crystal; space group; case; expt.; method; remark; result
RhPSe; P213; (110) surface, 8.2 Å film; -; WC; -; EA 4.64 eV
Cs2 Ge1 Se4; P-1; neutral vacancy on the cesium sublattice (VCs) (site 1 of 2), 28-atom cell, μi = μi(pure element); -; HSE06 hybrid DFT; doubtful: it includes the strain energy of another functional's geometry; energy of formation 4.03 eV
CoNi2Cu3Al6; Cmmm; Pt substituting for Ni, 1 in 4; -; HSE06 hybrid DFT; doubtful; substitution energy E_sub -0.91 eV
barium monosulfide; R-3m; biaxially strained by +0.8% in the (111) plane; unstrained BaS (Fm-3m): band gap 4.0 eV; HSE06 hybrid DFT; -; "computed largest gap near EF 3.075 eV; computed E_gap (HOMO-LUMO) 3.075 eV"
Cl6 Rb2 Re1(111) surface; Fm-3m; film thickness 5.7 Å; -; HSEsol; not the ground state; computed band gap 2.99 eV
HgZn2SSe2; I-4m2; (100) surface, 4.0 Å film; -; SevenNet-l3i5 (machine-learned potential); -; surface energy γ 0.18 J/m^2
BaAg3Sn; I4mm; -; -; r2SCAN+rVV10+SOC; -; mean density of states in a window of roughly ±0.2 eV centred on EF 0.391 states/eV per atom
Ag1 Cl6 In1 Rb1(100) surface; C2; film thickness 10.4 Å; -; HSE06 hybrid DFT; -; computed band gap 0.00 eV
ScZnSn; Pnma; -; -; DFT (PBEsol); without LO-TO splitting; highest-frequency Γ mode without LO–TO splitting 222 cm^-1
Cd2 Se3 Zn1; Imm2; copper atom occupying a cadmium lattice site (CuCd), 1 of 10 replaced; -; PET-MAD-S 1.6 (machine-learned potential); -; substitution energy E_sub 1.43 eV
CsCl-type IrAl; -; scandium atom occupying an iridium lattice site (ScIr), x_Sc = 6.25%; -; TM; -; mean density of states in a window of roughly ±0.4 eV centred on EF 0.410 states/eV per atom
Nb1 Ru6 Ta2 Ti3; Fmm2; -; -; mBEEF; -; mean density of states in a window of roughly ±0.4 eV centred on EF 1.077 states/eV per atom
Ag4 Ca1 P2; Cmmm; neutral vacancy on the phosphorus sublattice (VP), 35-atom simulation cell; -; DFT (PBEsol); -; mean density of states in a window of roughly ±0.4 eV centred on EF 0.246 states/eV per atom
At2 Cl2 Cs2 Pb1(100) surface; I4/mmm; film thickness 11.3 Å; -; DFT (PBEsol); -; E_vac − E_VBM 5.26 eV
B20 iron monosilicide; -; -; band gap 0.06 eV (cubic, single crystal, electrical resistivity); TASK; -; "computed largest gap near EF 0.310 eV; computed E_gap (HOMO-LUMO) 0.310 eV"
Au2 Ca4 Sr1; -; (001) film, ~8 Å thick, indexed on the ordered crystal's axes; -; r2SCAN meta-GGA; -; vacuum work function 2.55 eV
Ti6Bi2P; -; (10-10) film, about 12 Å thick (on the ordered crystal's own axes), with Sc for the outermost Ti; -; DFT (PBEsol); doubtful; net magnetic moment μ 0.07 μ_B/atom
Ge2 Pt5(110) surface; C2/c; film thickness 9.9 Å; -; HISS; -; computed band gap 0.00 eV
MgYAl4; -; (100) film, about 9 Å thick ({11-20} on the underlying hexagonal axes); -; r2SCAN meta-GGA; -; vacuum work function 4.11 eV
Ca1 Ge2 In2(11-20) surface; P-3m1; film thickness 6.6 Å; -; HSE06 hybrid DFT; doubtful: it includes the strain energy of another functional's geometry; surface energy γ 0.71 J/m^2
Cu1 Hf1 Pd1 Pt1; I-4m2; neutral copper-on-platinum antisite defect (CuPt), 32-atom simulation cell; -; DFT (PBEsol); -; mean density of states in a window of roughly ±0.4 eV centred on EF 0.349 states/eV per atom
Al1 Ga1 N4 Zn3; Cc; -; -; SevenNet-l3i5 (machine-learned potential); -; "modulus of rigidity (Hill average) 29.11 GPa; VRH Young's modulus 79.06 GPa; Poisson's ratio νH in the Hill approximation 0.358"
Hf1 N6 Y5; C2/m; -; -; r2SCAN meta-GGA; -; "unit-cell edge length a 5.906 Å; b-axis lattice constant 10.22 Å; cell parameter along the c axis 5.901 Å"
CoPdSb2; P-3m1; (10-10) surface, 13.7 Å film; -; r2SCAN meta-GGA; -; mean density of states in a window of roughly ±0.2 eV centred on EF 0.596 states/eV per atom